Calculated properties

beta-iron monoboride was studied in DFT-PBEsol, where its spin polarisation near the Fermi level equals -76.28 % and its largest spin moment on one atom equals 1.178 μB. When FeB (Pnma) is measured, the ordered moment is 1.1 μB (for Fe, 4 K, magnetisation).
Na2VO3 (space group Cmc21) (on the lattice of Na2SiO3) was studied in DFT-PBEsol, where its largest spin moment on one atom equals 0.877 μB.